Within r2SCAN+D4, hübnerite (manganese tungstate) is found to have a cell volume per atom of 11.3 Å3/atom. When it is measured, the volume is 11.50 Å³/atom (diffraction).
Within HSEsol, cotunnite (lead(II) chloride) (Pnma) is found to have a cell volume per atom of 25.8 Å3/atom. In the lab, PbCl2 (Pnma) shows a volume of 25.91 Å³/atom (diffraction).
rock-salt silver bromide (Fm-3m) was studied in DFT-r2SCAN, where its cell volume per atom equals 24.2 Å3/atom. Measurements on it find a volume of 24.07 Å³/atom (diffraction).
bixbyite scandia was studied in optB88-vdW, where its cell volume per atom equals 12.0 Å3/atom. Experiment gives Sc2O3 (Ia-3) a volume of 11.89 Å³/atom (296 K, diffraction).
EuGa₂Se₄ (Fddd) was studied in optB88-vdW, where its cell volume per atom equals 26.5 Å3/atom. Measurements on it find a volume of 26.18 Å³/atom (diffraction).
YbB6 (Pm-3m) was studied in rVV10, where its cell volume per atom equals 10.0 Å3/atom.
Within BLYP, LiSrBO₃ (P2₁/c) is found to have a cell volume per atom of 12.5 Å3/atom. Experimentally, LiSrBO3 (P21/c) has a volume of 11.64 Å³/atom (diffraction).
alpha-bismuth(III) oxide (P2₁/c) was studied in RPBE, where its cell volume per atom equals 18.9 Å3/atom. Experimentally, it has a volume of 16.51 Å³/atom (diffraction).
eitelite Na₂Mg(CO₃)₂ was studied in PBE0, where its cell volume per atom equals 10.5 Å3/atom. As measured, Na2Mg(CO3)2 (R-3) has a volume of 10.52 Å³/atom (diffraction).
Within DFT-PBEsol, B2 thallium(I) bromide is found to have a cell volume per atom of 30.0 Å3/atom. Experimentally, it has a volume of 31.52 Å³/atom (diffraction).
cesium carbonate (P2₁/c) was studied in PET-OMat (a learned potential that was trained on PBE), at its own relaxed structure and not DFT's, where its cell volume per atom equals 22.7 Å3/atom. Measurements on Cs2CO3 (P21/c) find a volume of 21.21 Å³/atom (diffraction).
rock-salt potassium fluoride was studied in r2SCAN-L, where its cell volume per atom equals 18.7 Å3/atom. Experimentally, it has a volume of 19.11 Å³/atom (diffraction).
Within BEEF-vdW, Ti₂Ag (I4/mmm) is found to have a cell volume per atom of 17.6 Å3/atom.
Within optB88-vdW, Pr₂Te₄O₁₁ (C2/c) is found to have a cell volume per atom of 15.7 Å3/atom. Experimentally, it has a volume of 14.89 Å³/atom (diffraction).
β-magnesium molybdate (C2/m) was studied in revTPSS, where its cell volume per atom equals 13.6 Å3/atom. Experimentally, it has a volume of 13.23 Å³/atom (293 K, diffraction).
Within B3LYP, rock-salt CaSe (Fm-3m) is found to have a cell volume per atom of 27.1 Å3/atom.
Within DFT-r2SCAN, L21 Rh₂MnSn is found to have a cell volume per atom of 15.3 Å3/atom. In experiments on it, the volume is 15.20 Å³/atom (diffraction).
K₂CuGa₃Se₆ (C2/c) was studied in revTPSS, where its cell volume per atom equals 26.6 Å3/atom. Experiment gives K2CuGa3Se6 (C2/c) a volume of 26.18 Å³/atom (293 K, diffraction).
Within BLYP, Gd-211 (Gd211) is found to have a cell volume per atom of 15.1 Å3/atom. In the lab, BaGd2CuO5 (Pnma) shows a volume of 14.16 Å³/atom (diffraction).
Within SCAN, YCrO4 (I41/amd) is found to have a cell volume per atom of 13.1 Å3/atom. When YCrO4 (I41/amd) is measured, the volume is 13.17 Å³/atom (diffraction).
orthorhombic lithium borohydride was studied in optB86b-vdW, where its cell volume per atom equals 8.4 Å3/atom.
Within vdW-DF3-opt2, L21 Pd₂HfAl is found to have a cell volume per atom of 16.2 Å3/atom.
Within r2SCAN+D3, Mn3B4 (Immm) is found to have a cell volume per atom of 8.0 Å3/atom. Measurements on Mn3B4 (Immm) find a volume of 8.24 Å³/atom (diffraction).
columbite magnesium niobate was studied in PBE+D3, where its cell volume per atom equals 11.4 Å3/atom. In experiments on it, the volume is 11.31 Å³/atom (diffraction).